compound  space group  case  method  remark  result  observed
calcium nickel oxide CaNi$_4$O$_8$  No. 166  -  DFT (PBEsol)  -  net magnetic moment 0.14 μB/atom  -
Mg$_4$SSe$_2$Te  No. 156  -  HSE03  -  calculated smallest direct gap 2.327 eV  -
MgZnPI  No. 156  -  DFT (PBEsol)  -  lowest optical phonon at the zone centre (negative if imaginary) 61.50 cm⁻¹  -
Zr11VO24  Pmm2  +2% biaxial strain in the (001) plane  HSEsol  -  largest spin moment on one atom 0.778 μB  -
SrLa2Co2O7  Cm  -  PBE+U  -  volume 13.0 Å³/atom  -
Pt2Ge  P63/mmc  at 6 GPa  DFT (PBEsol)  -  change in volume -3.076 %  -
Ga$_8$P$_3$As$_3$Sb$_2$  No. 6  -  GFN1-xTB (tight binding)  -  elastic Debye temperature 285.1 K  -
platinum palladium telluride PtPdTe$_4$  No. 14  +1.2% uniaxial strain along [001]  DFT-LDA  -  energy relative to the unstrained cell 0.887 meV/atom; uniaxial stress, positive in tension 0.966 GPa  -
rhenium boride Re$_3$B  No. 63  at 6 GPa  DFT (PBE)  -  lattice constant a 2.888 Å; lattice constant b 9.352 Å; lattice constant c 7.302 Å; density 19.18 g/cm³; mean distance to the nearest neighbour 2.223 Å; shortest distance from Re to its first shell of neighbours 2.208 Å  Re3B (Cmcm): a = 2.89, b = 9.313, c = 7.258 Å (diffraction, on the paper's own axes); Re3B (Cmcm) at ambient pressure: density = 19.4 g/cm³
rubidium oxide RbO  No. 225  -  WC  -  volume 21.9 Å³/atom  -
Cd$_2$HgBr$_3$I$_3$  No. 119  at 0.5 GPa  PBE+D3(BJ)  -  lattice constant a 4.868 Å; lattice constant c 24.67 Å; density 5.941 g/cm³; mean distance to the nearest neighbour 2.897 Å; shortest distance from Br to its first shell of neighbours 2.845 Å; longest distance from Br to its first shell of neighbours 3.443 Å  -
niobium rhenium sulfide NbReS$_4$  No. 187  -  PBE+D3(BJ)  -  formation energy -0.80 eV/atom  -
MnCoNiPb intermetallic  No. 216  on the lattice of MnCoNiSn  rVV10  -  net magnetic moment 1.23 μB/atom  -
Al$_2$PAs  No. 6  -  PET-OMat-S (machine-learned potential)  without LO-TO splitting  highest zone-center phonon frequency 421 cm-1  -
gallium selenide GaSe  No. 225  -  MACE-MPA-0 (machine-learned potential)  doubtful: it includes the strain energy of another functional's geometry  formation energy -0.38 eV/atom  GaSe (phase not stated): formation enthalpy = -158.99 kJ/mol (298 K)
CaH$_2$O$_2$  -  2D form  PBEsol+U  -  mean electron effective mass 0.74 m_e  -
Hg$_6$S$_3$Se$_2$Te  No. 156  -  PET-MAD-S 1.6 (machine-learned potential)  -  shear modulus (Hill average) 13.61 GPa; Young's modulus (Hill average) 37.30 GPa; elastic constant C11 65.96 GPa; elastic constant C12 40.50 GPa; elastic constant C13 34.27 GPa; elastic constant C33 81.85 GPa  -
wurtzite GaAs  P63mc  -  DFT (PBEsol)  -  lattice constant a 3.990 Å; lattice constant c 6.576 Å; density 5.299 g/cm³; mean distance to the nearest neighbour 2.448 Å  a = 3.989, c = 6.564 Å (powder); GaAs (F-43m): density = 5.3 g/cm³ (298 K)
As  No. 123  -  PBE+D3(BJ)  -  density of states within about 0.4 eV of the Fermi level 0.355 states/eV per atom; energy relative to the Pm-3m structure -2.48 meV/atom  -
Ge$_2$TeSe  No. 26  -3.6% uniaxial strain along [100], other dimensions held  vdW-DF-C09  doubtful: the gap is so narrow that the bands may be crossed or inverted  calculated smallest direct gap 0.378 eV  -
YPtGa$_3$ intermetallic  No. 119  -  WC  -  density of states within about 0.2 eV of the Fermi level 0.428 states/eV per atom  -
rutile SnO$_2$  -  +1.5% uniaxial strain along [001]  rigid-ion Morse (force field)  -  energy relative to the unstrained cell 2.866 meV/atom; uniaxial stress, positive in tension 5.092 GPa  -
scandium indium gallium nitride Sc$_2$In$_2$GaN$_5$  No. 44  -  mBJ  -  calculated smallest direct gap 2.256 eV  -
WN2  Fd-3m  +4.5% uniaxial strain along [001], other dimensions held  DFT (PBE)  -  mean distance to the nearest neighbour 1.885 Å; shortest distance from W to its first shell of neighbours 1.885 Å; longest distance from W to its first shell of neighbours 1.885 Å  -